First-principles data

crystal, symmetry, functional, formation energy [eV per atom], observed
B2 ruthenium aluminide, Pm-3m, r²SCAN+rVV10, -0.70, formation enthalpy -109 kJ/mol (calorimetry)
potassium titanium nitride (KTi3N4), P3m1, r2SCAN, -1.51, -
vanadium nickel germanide (V6NiGe), Pm-3, PBEsol, -0.24, -
Sc8MgSiS10, P-1, r2SCAN, -2.01, -